r2SCAN meta-GGA predicts that substitutional Mo on the La site in La2Cu2O5 (Pbam) (substituted fraction x = 1/8) has an average DOS within approximately ±0.4 eV of the Fermi level of 0.230 states/eV per atom. HSE06 hybrid DFT gives substitutional Ge on the Ta site in B-Ta2O5 (substituted fraction x = 1/8) a calculated widest band gap in the vicinity of the Fermi level of 2.429 eV, a calculated E_LUMO − E_HOMO of 2.217 eV, a cell spin magnetic moment of 1 μ_B and a largest on-site spin moment of 0.814 μ_B. As measured, undoped Ta2O5 (Amm2) has a band gap of 4.0 eV (powder, diffuse reflectance). DFT-LDA predicts that a 2D form of ordered MoSe0.5Te1.5 (C2/m) (1-layer) (remark: doubtful) has an electron affinity (EA) of 3.97 eV. r2SCAN+rVV10 gives the (11-20) surface of CoCu3Al6 (P3m1) (6.1 Å film) an E_vac − EF of 4.72 eV. v2-sregTM gives NbW3S8 (Pm) a calculated band gap Eg of 0.00 eV. DFT (PBEsol) predicts that the (11-20) surface of CoAg (P3m1) (4.0 Å thick film) (remark: doubtful) has an electron spin polarization in an energy window around EF of -63.77 %. DFT (PBEsol) gives Hf4AuGaN2 (P-6m2) a ΔHf of -1.20 eV atom⁻¹. HSE06 hybrid DFT gives the (11-20) surface of LiBaP (P63/mmc) (11.2 Å thick film) a calculated smallest direct gap of 1.310 eV. EAM (force field) gives Co4PdNi3 (C2/m) an atomic volume of 11.6 Å3/atom. LAK predicts that IrSnSe (P21/c) has a calculated band gap Eg of 0.67 eV. PET-OMat-S (machine-learned potential) gives SrAg2InGa (Imm2) (remark: without LO-TO splitting) a highest optical phonon frequency at Γ of 174 cm⁻¹. HSE06 hybrid DFT gives Zr4AuGa (P4/mcc) an average DOS within approximately ±0.4 eV of the Fermi level of 0.933 states/eV per atom. DFT (PBEsol) predicts that FeCo2 (P21/m) has an atomic volume of 10.1 Å3/atom. DFT-LDA gives a neutral N vacancy defect in La2YGaN (P4/mmm) (30-atom supercell, elemental reference states) (remark: doubtful: it includes the strain energy of another functional's geometry) an E_form of 4.44 eV. evGW@r2SCAN predicts that substitutional Na on the Ag site in AgAlS2 (P3m1) (doped with 25% sodium) has a calculated widest band gap in the vicinity of the Fermi level of 3.321 eV and a calculated E_LUMO − E_HOMO of 3.321 eV. Measurements on undoped AgAlS2 (I-42d) find a band gap of 3.13 eV (single crystal, room-temperature gap). HSE12s gives the (110) surface of PdAuSn (I4mm) (12.5 Å thick film) an E_vac − EF of 4.67 eV. r2SCAN meta-GGA gives substitutional Cd on the Al site in Ti3Mo3PtAl (R3) (substituted fraction x = 1/4) an average DOS within approximately ±0.4 eV of the Fermi level of 0.851 states/eV per atom. r2SCAN meta-GGA gives Ti2Au2AlGa3 (Fmmm) an average DOS within approximately ±0.4 eV of the Fermi level of 0.458 states/eV per atom and a formation energy referenced to the P4/mmm phases of TiAuAl2 and TiAuGa2 of 1.477 meV per atom. DFT (PBEsol) predicts that a neutral Sb vacancy (site 2 of 3) in Cu11Sb3 (Pm) (28-atom cell, Cu-rich) has an E_form of 1.87 eV. HSE06 hybrid DFT gives a neutral Cd vacancy defect (next to 4 Te) in MgCd4Se2Te3 (Cm) (30-atom supercell, elemental reference states) (remark: doubtful: it includes the strain energy of another functional's geometry) an E_form of 3.36 eV. r2SCAN+rVV10 predicts that a neutral P vacancy (site 1 of 5) in InGa5P5As (Cm) (36-atom cell, from the pure elements) has an E_form of 1.95 eV. DFT (PBEsol) predicts that the (001) surface of λ-MnO2 (6.0 Å thick film) (remark: not the ground state) has a net magnetic moment μ of 0.99 μ_B/atom. r2SCAN meta-GGA gives In substituting for Ga in HfPtGa (P-62c) (1 in 12) a length of lattice vector a of 7.158 Å, a length of lattice vector c of 7.047 Å, an average distance from the dopant site to its 4 nearest neighbors of 2.725 Å and a relative change in volume per atom of 0.926 %. r2SCAN meta-GGA gives La5GaSe4 (I4/m) a length of lattice vector a of 9.757 Å, a length of lattice vector c of 6.138 Å, a ρ_calc of 6.139 g/cm³, an average distance from each atom to its closest neighbor of 3.061 Å and a closest atom–atom distance of 3.052 Å. PET-OMAD-S (machine-learned potential) predicts that substitutional P on the Te site (4-fold site) in Nb3Sb2Te5 (I-43m) (substituted fraction x = 1/20) has an energy of substitution of 0.70 eV. HSE06 hybrid DFT predicts that the (010) surface of NbRu2NiAl2 (Amm2) (4.2 Å thick film) (remark: doubtful: it includes the strain energy of another functional's geometry) has a γ_surf of 2.26 J/m^2. DFT (PBEsol) predicts that Mn4Co3Ni (P4/mmm) has an average DOS within approximately ±0.4 eV of the Fermi level of 0.873 states/eV per atom, an electron spin polarization in an energy window around EF of 51.82 % and a largest on-site spin moment of 3.138 μ_B. HSE06 hybrid DFT predicts that Al8PAs5Sb2 (Cm) has a calculated widest band gap in the vicinity of the Fermi level of 1.075 eV and a calculated E_LUMO − E_HOMO of 1.075 eV. HSE06 hybrid DFT predicts that a neutral N vacancy (site 3 of 4) in Hf3Zr3Nb2N8 (C2/m) (48-atom cell, from the pure elements) (remark: doubtful: it includes the strain energy of another functional's geometry) has an E_form of 3.43 eV. r2SCAN+rVV10 gives substitutional Pb on the Mo site in beta-MoGe2 (substituted fraction x = 1/9) an average DOS within approximately ±0.4 eV of the Fermi level of 0.297 states/eV per atom. TASK predicts that the (11-20) surface of SrPdF6 (R-3m) (10.9 Å thick film) has an ionization energy of 8.73 eV. rVV10 predicts that a 2D form of SnPtO4 (C2/m) (3L) has an electron affinity (EA) of 5.65 eV.